Computed values

Ba7CaZr8O24 [Pm-3m, #221] | PBEsol | calculated smallest direct gap 3.103 eV
NiAl2B6 [R-3m, #166] | MACE-MPA-0 (machine-learned potential) | energy of formation 0.03 eV/atom
HfTaGeO6 [Imm2, #44] | r2SCAN | lattice constant a 3.518 Å | lattice constant b 4.988 Å | lattice constant c 10.49 Å | density 9.528 g/cm³ | mean distance to the nearest neighbour 2.097 Å | shortest distance from O to its first shell of neighbours 2.044 Å
Hf2ZrS6 [C2/m, #12], ε_biax = +1% in the (001) plane | PBE+D3(BJ) | volume 22.0 Å³/atom
Ba3HfZr2O9 [Cmmm, #65], +3% (001) biaxial strain, out-of-plane dimension fixed | PBEsol (remark: doubtful) | hole mass (harmonic mean over directions) 1.237 m_e
R8 Si [R-3, #148] | RPBE | lowest optical phonon at the zone centre (negative if imaginary) 130.3 cm⁻¹
ZnTe [P6422, #181], ε_biax = +1.5% in the (0001) plane | r2SCAN | volume 26.1 Å³/atom; vs observed: unstrained ZnTe (F-43m): volume = 28.22 Å³/atom (diffraction)
SrPbTi2O6 [I4mm, #107], -2.25% strain applied along the [001] axis | PBEsol | energy relative to the unstrained cell 2.153 meV/atom | uniaxial stress, positive in tension -2.692 GPa
TiFeO3 [R3c, #161], ε_biax = +2.25% in the (0001) plane | PET-OMat-S (machine-learned potential) | volume 11.1 Å³/atom; vs observed: unstrained TiFeO3 (R-3): volume = 10.53 Å³/atom (diffraction)
ZnCd2Hg3S3Te3 [Cm, #8], ε_biax = -0.5% in the (001) plane | PBE0 | calculated band gap 0.79 eV
ZrTiS2Se2 [P3m1, #156] | PBE+D3(BJ)-ATM | lowest optical phonon at the zone centre (negative if imaginary) 32.64 cm⁻¹
Ag3In4Sn [Pm, #6], +2% strain applied along the [001] axis | PBEsol | volume 22.4 Å³/atom
ThP2C [R-3m, #166] | PBEsol | volume 16.4 Å³/atom
Rh2Au2CTe [P4mm, #99] | SCAN (remark: doubtful) | density of states within about 0.2 eV of the Fermi level 0.353 states/eV per atom
In3ScN4 [P3m1, #156] | r2SCAN | mean electron mass 0.14 m_e
K5Cl4I [R-3m, #166] | vdW-DF-cx | lowest optical phonon at the zone centre (negative if imaginary) 39.77 cm⁻¹